Simulation summary

PBEsol run on γ-GaSe in R3m, (0001) biaxial strain, ε = +1% finished: calculated electronic band gap = 0.44 eV [observed: unstrained GaSe (R3m): band gap 2.0 eV]
PET-OMAD-S (machine-learned potential) run on Zr4Co7Ge6 in Im-3m, +0.5% uniaxial strain along [110] finished: E(ε) − E(0) = 0.294 meV per atom, uniaxial stress (tension positive) = 1.353 GPa
GLLB-SC run on ZrWO₅ in Pm, (001) biaxial strain, ε = +1% finished: calculated electronic band gap = 2.19 eV
PBE run on ordered Mo₀.₅W₀.₅N in P6̄m2 finished: electronic DOS in a window of about ±0.2 eV centered on the Fermi energy = 0.529 states/eV per atom
PBEsol run on PtNi₃ in R3̄m finished: total magnetic moment per atom = 0.57 Bohr magnetons per atom [observed: Ni0.75Pt0.25 (alloy): saturation moment per atom 0.44 μB]
PBE+D3(BJ) run on VPt₃Se₈ in P3̄m1 finished: electronic DOS in a window of about ±0.4 eV centered on the Fermi energy = 0.383 states/eV per atom, spin polarization around the Fermi energy = 42.67 %, max. atomic spin moment m_s = 1.579 Bohr magnetons
HSE06@PBE run on As2Te3, sheet finished: calculated direct gap E_g,dir = 1.246 eV
PBEsol run on Hf₂ZrSiO₈ in Amm2 finished: orientationally averaged effective hole mass (harmonic average) = 2.598 m_e
PET-OMat-S (machine-learned potential) run on TaIrSi2 in Pmn21, +3% biaxial strain in the (001) plane finished: E(ε) − E(0) = 24.34 meV per atom, avg. in-plane stress (+ = tension) = 8.417 GPa
PBE run on PbSi₃Ge₄ in Amm2 finished: formation energy from the elements = 0.15 eV per atom
MACE-MPA-0 (machine-learned potential) run on ordered YIn₀.₅Ga₀.₅O₃ in P6̄m2 finished: c44 = 85.35 GPa
GW (G₀W₀@PBEsol) run on GaAl3Sb2As2 in Pm finished: calculated electronic band gap = 0.96 eV
PBE run on SrSnO₃ in Pm3̄m, constrained to the BaSnO₃ lattice finished: bulk elastic modulus = 113 GPa
PBEsol run on ordered Sc₀.₅Ga₀.₂₅Al₀.₂₅N in P3m1, (0001) in-plane biaxial strain of +1.6%, no out-of-plane cell relaxation finished: E(ε) − E(0) = 7.088 meV per atom, avg. in-plane stress (+ = tension) = 5.696 GPa
PBE run on Ba₃Ti₂ZrO₉ in Cmmm, (001) biaxial strain, ε = -0.8% (remark: doubtful) finished: orientationally averaged effective hole mass (harmonic average) = 1.304 m_e
PBE run on RhAl in Pm3̄m, constrained to the RhIn lattice finished: mean nearest-neighbour (NN) spacing = 2.804 Å, average Al-site bond length (8 nearest neighbors) = 2.804 Å